Simulation summary

ferroelectric sodium nitrite, applied [010]–[100] shear of +0.75% by PBEsol => computed minimum direct energy gap 2.572 eV [experimental value: unstrained NaNO2 (Imm2): optical gap = 3.14 eV (293.15 K, optical absorption edge)]
tetragonal Sc2AlN3 (I4/mmm, tetragonal) by revPBE => directional harmonic mean hole mass ⟨1/m_h*⟩⁻¹ 0.343 m0
tetragonal ordered Ga0.5Al0.5P (P-4m2, tetragonal), +1% equibiaxial strain in (001) by PBEsol => directional harmonic mean hole mass ⟨1/m_h*⟩⁻¹ 0.296 m0, Hill-averaged shear modulus G_H 48.88 GPa, E_VRH 122.5 GPa, C11 155.9 GPa, C12 32.10 GPa
In2AlN3 (P-3m1) by PBEsol on HSE06 bands + SOC => hole mobility in the ab plane at 300 K 52.30 cm²/Vs, hole mobility parallel to c at T = 300 K 108.6 cm²/Vs, longitudinal hole mobility μ_h (along the stress, T = 300 K) 108.6 cm²/Vs, μ_p (⊥ stress, avg., 300 K) 52.30 cm²/Vs
beta-cristobalite silicon dioxide (I-42d, tetragonal), under uniaxial strain of -2% in the [001] direction by PBE => computed minimum direct energy gap 6.684 eV [experimental value: unstrained SiO2 (P42/mnm): optical gap = 8.75 eV (single crystal, 290 K, optical absorption threshold)]
rock-salt AgBr (Fm-3m) by PBE => Hill-averaged shear modulus G_H 9.04 GPa, E_VRH 25.27 GPa, C11 57.99 GPa, C12 32.66 GPa, C44 7.19 GPa, Voigt-Reuss-Hill Poisson ratio ν_VRH 0.398 [experimental value: shear modulus = 8.7 GPa (isotropic-solid value), Young's modulus = 25.3 GPa, C11 = 56 GPa (single crystal, 298 K), C12 = 33 GPa (rock-salt, single crystal, 300 K), C44 = 7.3 GPa (single crystal, 298 K), Poisson's ratio = 0.399 (rock salt, single crystal, 300 K, Hill average of measured single-crystal constants, ultrasonic pulse)]
hcp Re (P63/mmc) by PBEsol => C13 243.8 GPa, C33 713.2 GPa, C44 171.1 GPa, Voigt-Reuss-Hill Poisson ratio ν_VRH 0.301, longitudinal sound velocity v_l (polycrystalline) 5.520 km s⁻¹, v_t (polycrystal) 2.947 km s⁻¹ [experimental value: C13 = 206 GPa (single crystal, 298 K, adiabatic), C33 = 682.7 GPa (single crystal, 298 K), C44 = 168.5 GPa (hexagonal, single crystal, 293 K, ultrasonic), Poisson's ratio = 0.26 (hcp), longitudinal speed of sound = 5.3 km/s (polycrystal), transverse speed of sound = 2930 m/s, or 2.93 km/s (hcp)]
hexagonal ZrTaC2 (P-6m2, hexagonal) by r2SCAN => atomic volume 12.0 Å³/atom
hexagonal ordered MoAs0.5P0.5 (P-6m2, hexagonal), fixed Ta2AsP cell by PBEsol => bulk resistivity at room temperature 18.0 micro-ohm cm
tetragonal CdAlGaS4 (I-4, tetragonal) by PBEsol => directional harmonic mean hole mass ⟨1/m_h*⟩⁻¹ 0.496 m0, Hill-averaged shear modulus G_H 22.78 GPa, E_VRH 57.77 GPa, C11 61.61 GPa, C12 27.65 GPa, C13 34.59 GPa
rock-salt strontium sulphide (Fm-3m, cubic) by PBEsol => direction-averaged lattice contribution to the thermal conductivity at 300 K 12.45 W/(m·K), isotopically pure lattice thermal conductivity κ_pure at 300 K, averaged over x, y and z 12.55 W/(m·K)
Mo2NbCN2 (P3m1), on the lattice of Ta2NbCN2 by PBE => D(E) averaged from about 0.2 eV below to about 0.2 eV above E_F 0.337 states/eV per atom
AlB2-type zirconium boride (P6/mmm, hexagonal), under uniaxial strain of +1.6% in the [11-20] direction by r2SCAN => D(E) averaged from about 0.2 eV below to about 0.2 eV above E_F 0.097 states/eV per atom, direction-averaged Drude plasma frequency 4.413 eV, (ρλ)_avg over directions 23.78 10⁻¹⁶ Ω m², total energy per atom referenced to zero strain 4.374 meV/atom, σ (uniaxial, tension positive) 8.367 GPa
cubic cadmium(II) telluride, +1% equibiaxial strain in (001) by PET-MAD-S 1.6 (machine-learned potential) => total energy per atom referenced to zero strain 0.504 meV/atom, half-trace of the in-plane stress tensor (compression negative) 0.267 GPa
antifluorite lithium sulphide (Fm-3m, cubic), applied [110]–[001] shear of +3% by GW (G0W0 from PBE) => computed minimum direct energy gap 5.994 eV
cubic lithium hydride (Fm-3m, cubic) by PBEsol => B_0 38 GPa [experimental value: bulk modulus = 31.5 GPa (single crystal, 298 K, 7Li isotope, adiabatic)]
alpha-TiAu by PBEsol => length of lattice vector a 3.306 Å, lattice constant c 6.010 Å, mass per unit volume 12.37 g/cc, mean NN distance 2.704 Å [experimental value: a = 3.33 Å (TiCu type (B11), room-temperature phase)]
tetragonal GaAl2N3 (I4/mmm, tetragonal), under uniaxial strain of +2% in the [100] direction by PBEsol (remark: doubtful) => c-axis component of the lattice thermal conductivity tensor at 300 K 16.58 W/(m·K)
AgPdSn2 (P-3m1) by PBEsol => heat of formation -0.29 eV atom⁻¹
zinc-blende GaP (F-43m), -0.8% biaxial strain in the (001) plane by PBEsol on HSE06 bands + SOC => mean mobility of electrons over crystal directions at 300 K 354.9 cm²/Vs, electron mobility μ_n (avg. in strained plane, T = 300 K) 288.7 cm²/Vs, cross-plane electron mobility (normal to the strained plane, 300 K) 487.5 cm²/Vs, hole mobility μ_h at 300 K (averaged over directions) 313.3 cm²/Vs, average hole mobility in the strained plane at 300 K 327.0 cm²/Vs, μ_p normal to the strained plane at 300 K 286.0 cm²/Vs [experimental value: GaP (zincblende, F-43m): electron mobility = 160 cm²/(V s) (300 K, donor density about 1e17 cm-3); unstrained GaP (F-43m): hole mobility = 150 cm²/(V s) (298 K)]
gamma-zirconium monohydride, applied [001]–[100] shear of +1.5% by PBEsol => mean NN distance 2.023 Å, minimum first-shell coordination distance d_min of Zr 2.023 Å, distance from Zr to its farthest first-shell neighbor 2.028 Å
trigonal Pb2ZnTe3 (P-3m1, trigonal) by PBEsol => C33 74.01 GPa, C44 20.89 GPa, Voigt-Reuss-Hill Poisson ratio ν_VRH 0.360, longitudinal sound velocity v_l (polycrystalline) 2.937 km s⁻¹, v_t (polycrystal) 1.373 km s⁻¹, θ_D from the mean sound velocity 148.8 K
WC-type NbN (P-6m2), +2% uniaxial strain along [11-20] by r2SCAN => D(E) averaged from about 0.2 eV below to about 0.2 eV above E_F 0.080 states/eV per atom, total energy per atom referenced to zero strain 6.592 meV/atom, σ (uniaxial, tension positive) 9.729 GPa
D019 Ti3In (P63/mmc, hexagonal) by r2SCAN => mass per unit volume 5.968 g/cc, mean NN distance 2.928 Å, length of lattice vector a 5.899 Å, lattice constant c 4.771 Å, average distance from the In site to its 12 nearest neighbors 2.944 Å [experimental value: a = 5.92 Å (D0_19 (Ni3Sn type), 298 K, X-ray diffraction)]